First-principles data

ordered Cd0.5Hg0.5O in No. 123 | GGA-PBEsol | volume 14 Å3/atom [experiment: Cd0.5Hg0.5O (C2/m): volume = 15.04 Å³/atom (diffraction)]
brucite-type H2NiO2, pressurized to 0.5 GPa | r²SCAN+rVV10 | volume 7 Å3/atom [experiment: H2NiO2 (P-3m1) at ambient pressure: volume = 7.80 Å³/atom (293 K, diffraction)]
ordered CdS0.2Te0.8 in No. 160 | GGA-PBE | volume 34 Å3/atom
SnAuLi2 in No. 216, +1.2% biaxial strain parallel to (111) | SevenNet-l3i5 (machine-learned potential) | volume 18 Å3/atom [experiment: unstrained SnAuLi2 (F-43m): volume = 16.68 Å³/atom (diffraction)]
Zr2GeO6 in No. 139 | rigid-ion Morse (force field) | volume 10 Å3/atom
K4NaCl5 in I4/m, at 4 GPa | SevenNet-0 (machine-learned potential) | volume 26 Å3/atom
MnFe2Ni3 in Pmmm, -3.6% biaxial strain in the (100) plane | PET-OMat-S (machine-learned potential) | volume 11 Å3/atom
B2 MgY in Pm-3m | PET-OMat-S (machine-learned potential) | volume 27 Å3/atom [experiment: volume = 27.20 Å³/atom (diffraction)]
AuPt in No. 123, -1% biaxial strain parallel to (110) | GGA-PBE | volume 17 Å3/atom
ZnCdSn2O6 in R3, +1.2% uniaxial strain along [0001] | PET-MAD-S 1.6+D3(BJ) (machine-learned potential) | volume 12 Å3/atom
ordered Ta0.5Nb0.5N in No. 25, Pmm2 configuration, 17% heteroatomic pairs | LDA | volume 10 Å3/atom
Fe2Pt3Ni3 in P4mm | MACE-MPA-0 (machine-learned potential) | volume 13 Å3/atom
Mo2CrTi3N6 in No. 174, +0.75% biaxial strain parallel to (0001) | GGA-PBEsol | volume 10 Å3/atom
Hf2ZrO6 in No. 21 | GGA-PBEsol | volume 25 Å3/atom
PtTiSi in No. 216 | GGA-PBEsol | volume 17 Å3/atom
Sc2LaAlO6 in R3 | SevenNet-0 (machine-learned potential) | volume 12 Å3/atom